Within HSE, NaSnH (P21/m) is found to have a ΔEf of -0.11 eV atom⁻¹.
Within MACE-MPA-0 (machine-learned potential), PtBiTe (No. 31) is found to have an arithmetic mean of the Voigt and Reuss shear moduli of 25.76 GPa, an E_VRH of 69.97 GPa, a ν (Hill average) of 0.358, a polycrystalline longitudinal elastic wave velocity vl of 3.263 km/s, a transverse wave speed cT in a polycrystalline solid of 1.535 km/s and a Debye characteristic temperature from elastic data of 171.6 K.
hcp titanium was studied in PBEsol+DMFT, where its largest local d moment surviving at long times in the paramagnet equals 0.161 μB, its maximum short-time (τ = 0) d-shell moment equals 1.679 μB and its mass enhancement factor equals 1.212.
Within r²SCAN, InPSTe3 (P1) is found to have a highest zone-center phonon frequency of the computed cell of 516.0 cm^-1.
IrCu8 (No. 139) (-0.75% uniaxial deformation along [110]) was studied in HSE, where its volume equals 12.2 Å3/atom.
Within MACE-MPA-0 (machine-learned potential), Pd7Fe (No. 225) (remark: without LO-TO splitting) is found to have a highest phonon wavenumber at q = 0 (without LO–TO splitting) of 232 cm^-1.
Within r2SCAN+D3(BJ), α-magnesium is found to have a volume of 21.8 Å3/atom. In the lab, it shows a volume of 23.24 Å³/atom (diffraction).
Within SCAN+rVV10, AgBO2 (silver metaborate) (No. 122) is found to have a ΔEf of -1.64 eV atom⁻¹.
NaSc2BiO6 (No. 146) was studied in r²SCAN, where its electron effective mass m* equals 0.73 mₑ.
PtTeSe (No. 31) was studied in SG4, where its density of states N(E) averaged over approximately EF ± 0.2 eV equals 0.579 states/eV per atom.
Within SCAN, Zr4MoAl3 (No. 139) (remark: doubtful: it includes the strain energy of another functional's geometry) is found to have a ΔEf of -0.38 eV atom⁻¹.
Within r²SCAN, Zn5Se3STe (No. 8) (+2% (001) biaxial strain, out-of-plane dimension fixed) is found to have a mean nearest-neighbor separation of 2.456 Å, a minimum distance from S to its nearest neighbors of 2.375 Å and a maximum distance from S to its first-shell neighbors of 2.424 Å.